Computed values

At the r²SCAN level, SnSi2 (I4/mmm) shows a density of states within about 0.2 eV of the Fermi level of 0.448 states/eV per atom and a mean Fermi velocity of 12.26 10⁵ m/s.
At the r²SCAN level, Nd2O2Se (P-3m1) (+1% biaxial strain in the (0001) plane) shows a net moment of 1.20 μB/atom.
According to PBEsol, KAgBr2 (P-3m1) (-1.5% biaxial strain in the (0001) plane) has a volume of 27.6 Å³/atom.
At the LDA level, H-phase Ti2SC shows a computed band gap of 0.00 eV. Experiment gives Ti2SC (P63/mmc) a band gap of 0 eV (MAX phase, a metal, no gap).
According to PBEsol, CoPtNi6 (P4/mmm) has a density of 11.40 g/cm³, a mean distance to the nearest neighbour of 2.454 Å, a lattice constant a of 3.544 Å, a lattice constant c of 7.031 Å and a mean distance from the Co site to its 12 nearest neighbours of 2.460 Å.
According to PET-OMat-S (machine-learned potential), Fe2CoPtNi4 (Pmmm) (remark: without LO-TO splitting) has a top optical phonon of 262 cm-1.
At the SevenNet-l3i5 (machine-learned potential) level, KI (Pm-3m) shows a volume of 40.9 Å³/atom. Experiment gives KI (Fm-3m) a volume of 43.78 Å³/atom (diffraction).
At the PBEsol level, In3GaAsSb3 (Cm) (uniaxial strain ε = -1.5% along [100]) shows a longest distance from In to its first shell of neighbours of 2.816 Å and a mean transverse strain of 0.370 %.
At the BLYP level, epsilon-Cu3Sn (Pmmn) (-3% uniaxial strain along [001], other dimensions held) shows a density of states within about 0.2 eV of the Fermi level of 0.276 states/eV per atom, an energy relative to the unstrained cell of 4.335 meV/atom and a uniaxial stress, positive in tension of -3.096 GPa.
At the PBE level, BaReO3 (Pm-3m) (+1% isotropic strain within the (111) plane) shows a density of states within about 0.2 eV of the Fermi level of 0.619 states/eV per atom, an energy relative to the unstrained cell of 2.425 meV/atom and a mean in-plane stress, positive in tension of 2.971 GPa.
At the MEAM (force field) level, fcc Ir (Fm-3m) (+1.5% isotropic strain within the (111) plane) shows a volume of 14.5 Å³/atom. When unstrained Ir (Fm-3m) is measured, the volume is 14.15 Å³/atom (diffraction).
According to r²SCAN, ordered Hf0.8Zr0.2N (I4/m) (-0.8% isotropic strain within the (001) plane) has a strain normal to the (001) plane of 0.319 %.
At the PBEsol level, ZrNiSi2 (P4mm) shows an energy of formation of -0.61 eV/atom.
At the HSEsol level, ottemannite Sn2S3 (+3% isotropic strain within the (010) plane) shows a computed smallest direct gap of 1.444 eV.
At the PBEsol level, Ta3CN2 (Amm2) (-2.4% isotropic strain within the (001) plane) shows a longest distance from C to its first shell of neighbours of 2.140 Å and a strain normal to the (001) plane of 1.878 %.
According to PET-OMAD-S (machine-learned potential), zinc blende ZnS (F-43m) (+2% isotropic strain within the (001) plane) has an energy relative to the unstrained cell of 4.148 meV/atom and a mean in-plane stress, positive in tension of 1.723 GPa.
According to LDA, ScGe2SbSe5 (P3m1) has a mean electron mass of 0.60 m_e.
At the GFN1-xTB (tight binding) level, Si2CGe (Cm) (+2% biaxial strain in the (001) plane) shows a computed smallest direct gap of 0.307 eV.
At the PET-OMAD-S (machine-learned potential) level, R8 Si (R-3) shows a volume of 17.6 Å³/atom. Experiment gives Si (Fd-3m) a volume of 20.02 Å³/atom (300 K, diffraction).
At the PBE level, MnFeSe2 (P-4m2) shows a net moment of 0.78 μB/atom.
According to PBEsol, ZnGeN2 (R3m) (-1% uniaxial strain along [0001]) has a lattice constant a of 3.190 Å, a lattice constant c of 15.60 Å, a density of 6.016 g/cm³, a mean distance to the nearest neighbour of 1.870 Å, a shortest distance from Zn to its first shell of neighbours of 1.956 Å and a longest distance from Zn to its first shell of neighbours of 2.063 Å.
At the PBE level, SiZr2GeO8 (P-4m2) (remark: doubtful) shows a hole mass (harmonic mean over directions) of 3.202 m_e.
At the PBE+D3(BJ) level, InAl4P2As3 (R3m) (uniaxial strain ε = -1% along [0001]) shows a computed smallest direct gap of 1.204 eV.
At the WC level, GeBiGaSe4 (I-4m2) shows a density of states within about 0.2 eV of the Fermi level of 0.312 states/eV per atom.
According to PBE, natrite (Na2CO3) (+3.6% isotropic strain within the (100) plane) has a lattice constant a of 8.773 Å, a lattice constant b of 5.532 Å, a lattice constant c of 6.365 Å, a density of 2.331 g/cm³, a mean distance to the nearest neighbour of 1.691 Å and a shortest distance from Na to its first shell of neighbours of 2.344 Å. Measurements on Na2CO3 (C2/m) find a = 8.92, b = 5.245, c = 6.05 Å (single crystal, 295 K, single-crystal X-ray diffraction, on the paper's own axes). Measurements on unstrained Na2CO3 (C2/m) find a density of 2.5 g/cm³ (powder, 298 K, approximate value).
According to optB88-vdW, ZrPtS4 (C2/m) has a computed band gap of 0.45 eV.
At the PW91 level, Mg2Ni3P (R-3m) shows a computed band gap of 0.00 eV.
According to PBEsol, β-quartz GeO2 has a density of 3.526 g/cm³ and a lattice constant a of 5.381 Å. Measurements on GeO2 (phase not stated) find a density of 4.228 g/cm³ (298 K).
At the SCAN level, YScInN3 (I4mm) (-2% isotropic strain within the (100) plane) shows a volume of 12.6 Å³/atom.
At the HSE06@PBE level, CdZn2O3 (R3) (at 5 gigapascals) shows a computed smallest direct gap of 1.816 eV.
According to PET-OMat-S (machine-learned potential), CdAc4HgGe2 (R-3m) has an elastic constant C44 of 12.24 GPa, a Poisson's ratio (Hill average) of 0.366, a longitudinal speed of sound in a polycrystal of 2.680 km/s, a transverse speed of sound in a polycrystal of 1.233 km/s and an elastic Debye temperature of 131.0 K.
At the PBE level, MoReS3Se (P3m1) (+3% isotropic strain within the (0001) plane) shows a density of states within about 0.2 eV of the Fermi level of 0.586 states/eV per atom.